Calculated properties

* ordered Cs0.5Na0.5HI2 (space group I422): HSE06 calculated smallest direct gap 3.786 eV
* ordered Mg0.4Cd0.6Se0.6Te0.4 (space group R3m), uniaxial [0001] strain of -3.6%: rev-vdW-DF2 calculated smallest direct gap 0.376 eV
* beta-Ga2O3, under biaxial strain of +1.5% in the (010) plane: HSE06 calculated smallest direct gap 3.972 eV; vs experiment: unstrained Ga2O3 (β, C2/m): smallest direct gap = 4.9 eV (ARPES)
* ordered Sc0.5Ga0.5N (space group P4/nmm), using the ScInN2 cell parameters: RS-DDH (remark: doubtful: a control may not isolate what it is meant to, or may not be quite as described) calculated smallest direct gap 1.692 eV
* wurtzite-stannite MgCu2SiS4, under biaxial strain of +1.5% in the (001) plane: r2SCAN calculated smallest direct gap 2.112 eV; vs experiment: unstrained MgCu2SiS4 (Pmn21): band gap = 3.2 eV (powder, UV/Vis/NIR diffuse reflectance)
* CaMgBiCl (space group R-3m): HSE06+D3 calculated smallest direct gap 2.045 eV
* ZnCd3S2Se2 (space group R3m): r²SCAN+rVV10 (remark: doubtful: the gap is so narrow that the bands may be crossed or inverted) calculated smallest direct gap 0.214 eV
* WSTe (space group R3m), -1% biaxial strain in the (0001) plane: N12 calculated smallest direct gap 1.498 eV
* BaPbF6 (space group R-3), sheared by +4.5% between the [1-100] and [0001] axes: PBEsol calculated smallest direct gap 3.319 eV
* BaIn2TeSe3 (space group C2), under biaxial strain of -1% in the (100) plane: MVS calculated smallest direct gap 2.729 eV
* LiCaAs (space group P63/mmc), using the LiSrAs cell parameters: HSE03 calculated smallest direct gap 1.567 eV
* zinc-blende AlSb, under biaxial strain of -1.5% in the (110) plane: TASK calculated smallest direct gap 3.016 eV; vs experiment: AlSb (F-43m): smallest direct gap = 2.22 eV (single crystal, 300 K, p-type, electroreflectance)
* KLiPdCl6 (space group P312), under biaxial strain of -0.8% in the (11-20) plane: DD-RSH-CAM calculated smallest direct gap 4.307 eV
* Na3H2At (space group I4/mmm), under biaxial strain of +1% in the (001) plane: HISS+SOC calculated smallest direct gap 4.277 eV
* GaAlB2P4 (space group Pm), -2.4% biaxial strain in the (100) plane, other dimensions held: PBE0 calculated smallest direct gap 1.698 eV, energy relative to the unstrained cell 18.47 meV/atom, mean in-plane stress, positive in tension -8.195 GPa
* In2AlAsSb2 (space group I-4m2): rSCAN calculated smallest direct gap 0.410 eV